DFT results

At the PET-MAD-S 1.6 (machine-learned potential) level, O8 Sb1 Sc1 V2 (#3) (remark: without LO-TO splitting) shows a highest Γ-point phonon frequency of 924 cm⁻¹.

At the PBEsol level, SrO2 (Cmcm) (remark: without LO-TO splitting) shows a highest Γ-point phonon frequency of 898 cm⁻¹. Experiment gives SrO2 (I4/mmm) a highest zone-centre phonon of 865 cm⁻¹ (powder, Raman).

At the PBEsol level, Bi1 Cd1 K2 Sb1 Sr1 (#24) (fixed K2CaCdBiSb cell) (remark: without LO-TO splitting) shows a highest Γ-point phonon frequency of 171 cm⁻¹.

At the r²SCAN level, Cs3 F4 Tl1 (#160) (-2% biaxial strain parallel to (0001)) (remark: without LO-TO splitting) shows a highest Γ-point phonon frequency of 214 cm⁻¹.

According to SG4, Zr2InAl (P4/mmm) (remark: without LO-TO splitting) has a highest Γ-point phonon frequency of 307 cm⁻¹.

At the HSE06 level, Al1 Cs3 H3 Sb3 Sc2 (#146) (remark: without LO-TO splitting) shows a highest Γ-point phonon frequency of 1618 cm⁻¹.

At the PBEsol level, Sr2Ag (Pnnm) (remark: without LO-TO splitting) shows a highest Γ-point phonon frequency of 128 cm⁻¹.

At the PBEsol level, In1 O1 Sn3 (#221) (+1% biaxial strain parallel to (001)) (remark: without LO-TO splitting) shows a highest Γ-point phonon frequency of 90 cm⁻¹.

At the r2SCAN+D4 level, fluorite calcium difluoride (remark: without LO-TO splitting) shows a highest Γ-point phonon frequency of 331 cm⁻¹. Experimentally, it has a highest zone-centre phonon of 320 cm⁻¹ (fluorite, Raman spectroscopy).

According to PET-OMAD-S (machine-learned potential), Cs2K2Mg4SbAs3 (I4mm) (+1.5% biaxial strain in the (001) plane, other dimensions held) (remark: without LO-TO splitting) has a highest Γ-point phonon frequency of 295 cm⁻¹.

At the HSE06 level, In1 Na1 S1 Te1 (#9) (remark: without LO-TO splitting) shows a highest Γ-point phonon frequency of 317 cm⁻¹.

At the r²SCAN level, BaZn3In (I4mm) (remark: without LO-TO splitting) shows a highest Γ-point phonon frequency of 154 cm⁻¹.